Calculated properties

SCAN+rVV10 gives PdNb2S4Se2 [C2/m] a mean atomic volume of 20.3 Å³ per atom.

r²SCAN gives Al2InAs2P [Pm, #6] a formation energy from the elements of -0.56 eV/atom.

r²SCAN gives LiNiTe2 [R-3m] a mean density of states in a window of roughly ±0.2 eV centred on E_F of 0.731 states/eV per atom, a mean Fermi velocity ⟨v_F⟩ of 4.044 10⁵ m/s, an intraband plasma frequency ω_p (isotropic average) of 4.348 eV, a basal-plane Drude plasma energy ħω_p of 4.737 eV, a c-axis Drude plasma frequency of 3.440 eV and a direction-averaged ρλ of 12.86 10⁻¹⁶ Ω m².

LDA predicts that La2AsS [P4/mmm, #123] has a mean density of states in a window of roughly ±0.2 eV centred on E_F of 0.376 states/eV per atom and a mean Fermi velocity ⟨v_F⟩ of 6.625 10⁵ m/s.

r²SCAN gives HfSn2PtS8 [C2/m] (+3% biaxial strain in the (100) plane) a theoretical lowest direct band-gap energy E_dir of 1.158 eV.

GGA-PBEsol predicts that Nb2LuLaO8 [Cm, #8] has a static dielectric constant of 54.6.

LDA predicts that Cu2ZnPbTe4 [I-42m] (remark: doubtful: it includes the strain energy of another functional's geometry) has a formation energy from the elements of -0.10 eV/atom.

HSE gives MnCd4Se2Te3 [Imm2, #44] (remark: not the ground state) a min. optical phonon freq. at Γ (imag. as negative) of 30.86 cm-1.

r²SCAN gives V2B3 [Cmcm, #63] (+2% biaxial strain in the (001) plane) a lattice parameter a of 3.082 Å, a lattice constant b of 18.70 Å, a unit cell dimension c of 2.949 Å, a density of 5.247 g/cm^3, a mean nearest-neighbour distance of 1.955 Å and a smallest first-neighbour distance of boron of 1.723 Å. Experimentally, V2B3 (Cmcm) has a = 3.06, b = 18.429, c = 2.984 Å (diffraction, on the paper's own axes).

WC gives Cs3Br2I [P-3m1] a mean atomic volume of 49.9 Å³ per atom.

GGA-PBEsol gives CeCo2P2 [I4/mmm] (remark: doubtful) a mean density of states in a window of roughly ±0.2 eV centred on E_F of 0.834 states/eV per atom.

HSE06+BSE gives Ca2ScNbO6 [R-3] an E_b (lowest direct exciton) of 0.788 eV, an optical gap (lowest bright exciton) of 4.311 eV and an index of refraction n at a wavelength of 589 nm accounting for electron-hole attraction of 2.198.